Calculated properties

HSE06 hybrid DFT gives P2WO8 in C2/m a computed max. energy gap near E_F of 3.619 eV and a computed ε(lowest unoccupied) − ε(highest occupied) of 3.619 eV.
DFT-LDA predicts that Al2AsSb(11-20) in P3m1, No. 156 (8.3 Å slab) has a computed band gap of 1.3 eV.
r2SCAN meta-GGA gives Ba2AgZn4Ge3 in P-4m2, No. 115 a density of electronic states g(E) within roughly 0.4 eV on either side of the Fermi level of 0.321 states/eV per atom.
WC predicts that Ru2Rh3Co5 in P3m1, No. 156 (remark: doubtful: it includes the strain energy of another functional's geometry) has an E_form of 0.1 eV atom⁻¹.
HSE06 hybrid DFT predicts that a substitutional N impurity at the C site (N(C)) in YRu2Zn2C in P4/mmm, No. 123 (on 1 of 4 sublattice sites) has an energy of substitution of -0.2 eV.
r2SCAN meta-GGA gives HfNb2Sb(001) in Cmcm, No. 63 (3.6 Å slab) a mean NN distance of 2.668 angstrom, a slab thickness d between the centres of the outermost atoms of 2.433 angstrom and a shortest interatomic distance of 2.445 angstrom.
r2SCAN meta-GGA predicts that NaCd4As3(11-20) in R-3m, No. 166 (8.9 Å slab) has a VBM depth below vacuum of 4.6 eV.
r2SCAN meta-GGA gives the (100) surface of Ca2AsH in P4/nmm (4.4 Å film) a VBM depth below vacuum of 3.7 eV.
HSE06 hybrid DFT gives Ba2ZrTiO6 in Fm-3m, No. 225 a computed max. energy gap near E_F of 3.856 eV and a computed ε(lowest unoccupied) − ε(highest occupied) of 3.856 eV. In the lab, Ba2ZrTiO6 (alloy, Pm-3m) shows a band gap of 3.3 eV (diffuse reflectance).
r2SCAN meta-GGA gives Fe2Pt2Pd5(100) in C2/m, No. 12 (8.2 Å slab) a magnetic moment of 1.1 μB/atom.
DFT-LDA predicts that an ultrathin sheet of Pt4S2Se3Te3 in Cm, No. 8 (1 ML) (remark: doubtful) has a VBM depth below vacuum of 4.5 eV.
HSE06 hybrid DFT gives SrAu10Zn2 in P-1, No. 2 a density of electronic states g(E) within roughly 0.4 eV on either side of the Fermi level of 0.246 states/eV per atom.
DFT-LDA predicts that UPt in Cmcm, No. 63 (remark: doubtful: this method may have relaxed the cell to another structure than the given one) has a mean atomic volume of 20 Å³/atom. As measured, it has a volume of 21.93 Å³/atom (diffraction).
DFT-LDA gives a substitutional O impurity at the N site (O(N)) (next to 6 Mo) in Ti2Mo6CN3 in C2, No. 5 (on 1 of 9 sublattice sites) (remark: doubtful: it includes the strain energy of another functional's geometry) an energy of substitution of -0.6 eV.
optB86b-vdW gives Ti6Ga2O in Fm-3m, No. 225 (remark: doubtful: the gap is so narrow that the bands may be crossed or inverted) a computed band gap of 0.1 eV.
HSE06 hybrid DFT gives Ta2Mo9(001) in P-1, No. 2 (13.6 Å slab) a computed band gap of 0.0 eV.
HSE06+D3(BJ) predicts that Ti substituting for Hf (site 2 of 2) in Hf2TaSnS8 in P3m1 (1 in 8) has an energy of substitution of 1.0 eV.
PBEsol+DMFT gives Ti2Pd2Sn(0001) in R-3m, No. 166 (14.2 Å slab) a largest lasting magnetic moment of any d shell in the paramagnetic regime of 0.509 μ_B, a maximum instantaneous local moment of a d shell of 1.705 μ_B and a quasi-particle mass in units of the bare band mass of 1.379.
r2SCAN meta-GGA predicts that a neutral N vacancy (site 5 of 5) in Al3B2N5 in R3m (40-atom cell) has a computed max. energy gap near E_F of 2.252 eV and a computed ε(lowest unoccupied) − ε(highest occupied) of 0.141 eV.
HSE06 hybrid DFT predicts that a neutral Si-on-Ge antisite (next to 7 Ge, 2 Si, 2 Ti and 3 W) in WTiSiGe3 in C2 (36-atom cell) has a density of electronic states g(E) within roughly 0.4 eV on either side of the Fermi level of 0.270 states/eV per atom.
HSE06 hybrid DFT predicts that SrAu2AgGe in Imm2, No. 44 has a computed band gap of 0.0 eV.
r²SCAN+D3(BJ) gives a neutral missing Ta atom (Va(Ta)) (site 2 of 2) in V3Ta2NbC6 in P4mm, No. 99 (48-atom cell, μ_i = μ_i(pure element)) a defect formation energy of 5.5 eV.
HSE06 hybrid DFT predicts that Cs3BAs2 in C2/c, No. 15 has an E_form of -0.4 eV atom⁻¹.
BLYP predicts that Ga substituting for Hg in Cu2HgSiS4 in Pmn21 (1 in 4) (remark: doubtful: it includes the strain energy of another functional's geometry) has an energy of substitution of -0.1 eV.